DFT results

[r2SCAN] AgScGeS4 in I-4 (remark: without LO-TO splitting): highest zone-center phonon frequency = 380 cm⁻¹
[r2SCAN] tetragonal Mg₂KGaS₄ in I-42m, at the lattice parameters of Mg₂AgGaS₄: static dielectric constant = 6.0
[SevenNet-l3i5 (machine-learned potential)] orthorhombic HfTaNb₂C₄ in Cmmm (remark: without LO-TO splitting): highest zone-center phonon frequency = 689 cm⁻¹
[LDA] half-Heusler ZrCoAs, (001) in-plane biaxial strain of +2.4%: energy relative to the unstrained cell = 18.45 meV/atom, mean in-plane stress, positive in tension = 7.700 GPa
[LDA] alpha-PbO in P4/nmm, uniaxial strain ε = +0.8% along [100]: volume = 19.0 Å³ per atom [lab value: unstrained PbO (P4/nmm): volume = 19.83 Å³/atom (295 K, diffraction)]
[PET-OMat-S (machine-learned potential)] trigonal MoTi₂SiC₄ in P3m1: volume = 12.5 Å³ per atom
[PBEsol] rhombohedral Sc₂InGaN₄ in R3m, uniaxial ε_[0001] = +2.4%, ε⊥ = 0: energy relative to the unstrained cell = 7.565 meV/atom, uniaxial stress, positive in tension = 9.502 GPa
[PET-OMat-S (machine-learned potential)] SrCr2C2 in I4/mmm, -0.5% biaxial strain in the (001) plane (remark: without LO-TO splitting): highest zone-center phonon frequency = 596 cm⁻¹
[rev-vdW-DF2] SnInAsSe in P3m1 (remark: without LO-TO splitting): highest zone-center phonon frequency = 217 cm⁻¹
[PBEsol] monoclinic CaAu₂P in Cm: calculated band gap = 0.00 eV
[r2SCAN] γ′-Co₄N, (111) in-plane biaxial strain of -3%: lattice constant a = 3.674 Å, density = 8.382 g/cm³, mean distance to the nearest neighbour = 1.978 Å, shortest distance from Co to its first shell of neighbours = 1.837 Å, longest distance from Co to its first shell of neighbours = 2.655 Å, strain normal to the (111) plane = 3.451 % [lab value: unstrained Co4N (Pm-3m): a = 3.738 Å]
[HSE06] orthorhombic NbTi₃C₂Si₂ in Pmm2: calculated band gap = 0.00 eV
[PBEsol] rhombohedral ZnTe in R3m: volume = 27.9 Å³ per atom [lab value: ZnTe (F-43m): volume = 28.22 Å³/atom (diffraction)]
[HSE06] ZrTiGe2Te2 in P4mm: elastic constant C44 = 73.33 GPa, Poisson's ratio (Hill average) = 0.215, longitudinal speed of sound in a polycrystal = 5.130 km/s, transverse speed of sound in a polycrystal = 3.090 km/s, elastic Debye temperature = 373.2 K
[AM05] TiNiCuSi2 in I-4m2: density of states within about 0.2 eV of the Fermi level = 0.386 states/eV per atom
[PBEsol] TaNb5Ru2 in I4/mmm: volume = 16.5 Å³ per atom